Calculated properties

- tetragonal AlSbO₄ (aluminium antimonate) [I4₁md, tetragonal], temperature: 300: DFT-r2SCAN c-axis lattice thermal conductivity at room temperature from the Boltzmann transport equation with r2SCAN 31.10 W/(m K)
- orthorhombic BaZnBr₄ [Pnna, orthorhombic], temperature: 300: DFT-r2SCAN c-axis lattice thermal conductivity at room temperature from the Boltzmann transport equation with r2SCAN 0.38 W/(m K)
- orthorhombic MgAl₂GeN₄ [Pmn2₁, orthorhombic], temperature: 300: DFT-r2SCAN c-axis lattice thermal conductivity at room temperature from the Boltzmann transport equation with r2SCAN 93.43 W/(m K)
- MgGe2P2Cl2 [R-3m], temperature: 300: r2SCAN+rVV10 c-axis lattice thermal conductivity at room temperature from the Boltzmann transport equation with r2SCAN 0.89 W/(m K)
- monoclinic PbAl₂O₄ (lead aluminate) [P2₁, monoclinic], temperature: 300: DFT-r2SCAN c-axis lattice thermal conductivity at room temperature from the Boltzmann transport equation with r2SCAN 2.28 W/(m K)
- YBiTeO6 [P212121], temperature: 300: DFT-r2SCAN c-axis lattice thermal conductivity at room temperature from the Boltzmann transport equation with r2SCAN 1.77 W/(m K)
- BeGa2O4 [I-42d], temperature: 300: DFT-r2SCAN c-axis lattice thermal conductivity at room temperature from the Boltzmann transport equation with r2SCAN 25.65 W/(m K)
- chalcopyrite zinc germanium diarsenide, temperature: 300: r2SCAN+rVV10 c-axis lattice thermal conductivity at room temperature from the Boltzmann transport equation with r2SCAN 21.21 W/(m K); vs experiment: thermal conductivity = 11.3 W/(m K) (298 K)
- zinc-blende gallium mononitride [F4̄3m, cubic], temperature: 300: DFT-r2SCAN c-axis lattice thermal conductivity at room temperature from the Boltzmann transport equation with r2SCAN 224.03 W/(m K); vs experiment: GaN (wurtzite, P63mc): thermal conductivity = 225 W/(m K) (along c, low defect density, natural isotopes)
- monoclinic Mg₂Nb₂O₇ [C2/c, monoclinic], temperature: 300: DFT-r2SCAN c-axis lattice thermal conductivity at room temperature from the Boltzmann transport equation with r2SCAN 6.53 W/(m K)
- cubic Sr₂HgSn [Fm3̄m, cubic], temperature: 300: DFT-r2SCAN c-axis lattice thermal conductivity at room temperature from the Boltzmann transport equation with r2SCAN 0.85 W/(m K)
- orthorhombic Ga₃GeCN₃ [Pmn2₁, orthorhombic], temperature: 300: DFT-r2SCAN c-axis lattice thermal conductivity at room temperature from the Boltzmann transport equation with r2SCAN 131.29 W/(m K)
- rhombohedral ZnBe₄Se₅ [R3m, rhombohedral], temperature: 300: r2SCAN+rVV10 c-axis lattice thermal conductivity at room temperature from the Boltzmann transport equation with r2SCAN 16.69 W/(m K)
- trigonal AgBeAlO₃ [P3m1, trigonal], temperature: 300, grain: 20: DFT-r2SCAN c-axis lattice thermal conductivity at room temperature from the Boltzmann transport equation with r2SCAN 24.42 W/(m K)
- Be2B2O5 [Cmc21], temperature: 300: DFT-r2SCAN c-axis lattice thermal conductivity at room temperature from the Boltzmann transport equation with r2SCAN 87.53 W/(m K)
- cristobalite-type BPO4 [I-4], temperature: 300: DFT-r2SCAN c-axis lattice thermal conductivity at room temperature from the Boltzmann transport equation with r2SCAN 49.56 W/(m K)
- cubic CsRbTlAsTe₃ [P2₁3, cubic], temperature: 300: r2SCAN+rVV10 c-axis lattice thermal conductivity at room temperature from the Boltzmann transport equation with r2SCAN 0.26 W/(m K)
- triclinic NaAlSn₄Ge [P1, triclinic], temperature: 300: r2SCAN+rVV10 c-axis lattice thermal conductivity at room temperature from the Boltzmann transport equation with r2SCAN 2.30 W/(m K)
- rhombohedral Tl₆UO₁₂ [R3̄, rhombohedral], temperature: 300: DFT-r2SCAN c-axis lattice thermal conductivity at room temperature from the Boltzmann transport equation with r2SCAN 2.77 W/(m K)
- orthorhombic ZnBe₂Te₃ [Cmc2₁, orthorhombic], temperature: 300: DFT-r2SCAN c-axis lattice thermal conductivity at room temperature from the Boltzmann transport equation with r2SCAN 19.43 W/(m K), r2SCAN isotope effect P = (κ_pure − κ_nat)/κ_nat on the lattice thermal conductivity at room temperature 8.2 %
- trigonal MgHfTeO₆ [P312, trigonal], temperature: 300: DFT-r2SCAN c-axis lattice thermal conductivity at room temperature from the Boltzmann transport equation with r2SCAN 19.34 W/(m K)
- monoclinic Pd₃SnO₈ [P2/m, monoclinic], temperature: 300: DFT-r2SCAN c-axis lattice thermal conductivity at room temperature from the Boltzmann transport equation with r2SCAN 31.93 W/(m K)
- zircon-type lutetium vanadate, temperature: 300: DFT-r2SCAN c-axis lattice thermal conductivity at room temperature from the Boltzmann transport equation with r2SCAN 7.48 W/(m K); vs experiment: thermal conductivity = 9.77 W/(m K) (zircon type, along c)
- tetragonal LuVRh₂SbAs [P4̄m2, tetragonal], temperature: 300: DFT-r2SCAN c-axis lattice thermal conductivity at room temperature from the Boltzmann transport equation with r2SCAN 8.31 W/(m K)
- monoclinic Al₂Ge₂O₇ [C2/c, monoclinic], temperature: 300: DFT-r2SCAN c-axis lattice thermal conductivity at room temperature from the Boltzmann transport equation with r2SCAN 11.69 W/(m K)
- tetragonal BeTa₂SiO₈ [I4̄m2, tetragonal], temperature: 300: DFT-r2SCAN c-axis lattice thermal conductivity at room temperature from the Boltzmann transport equation with r2SCAN 12.47 W/(m K)
- rhombohedral CsKAs [R3̄m, rhombohedral], temperature: 300: r2SCAN+rVV10 c-axis lattice thermal conductivity at room temperature from the Boltzmann transport equation with r2SCAN 0.56 W/(m K)
- orthorhombic CeSn₇O₁₆ [Fmmm, orthorhombic], temperature: 300: DFT-r2SCAN c-axis lattice thermal conductivity at room temperature from the Boltzmann transport equation with r2SCAN 22.56 W/(m K)
- monoclinic Cs₂InGaTe₄ [C2/c, monoclinic], temperature: 300: r2SCAN+rVV10 c-axis lattice thermal conductivity at room temperature from the Boltzmann transport equation with r2SCAN 0.18 W/(m K)
- orthorhombic AlBO₃ (aluminium orthoborate) [Cmcm, orthorhombic], temperature: 300: DFT-r2SCAN c-axis lattice thermal conductivity at room temperature from the Boltzmann transport equation with r2SCAN 26.64 W/(m K)
- rhombohedral dibismuth tritelluride, temperature: 300: r2SCAN+rVV10 c-axis lattice thermal conductivity at room temperature from the Boltzmann transport equation with r2SCAN 0.74 W/(m K); vs experiment: thermal conductivity = 0.7 W/(m K) (along c, 300 K, lattice part)
- tetragonal CdF₂ (cadmium difluoride) [P4₂/mnm, tetragonal], temperature: 300: DFT-r2SCAN c-axis lattice thermal conductivity at room temperature from the Boltzmann transport equation with r2SCAN 3.17 W/(m K); vs experiment: CdF2 (Fm-3m): thermal conductivity = 4.3 W/(m K) (300 K)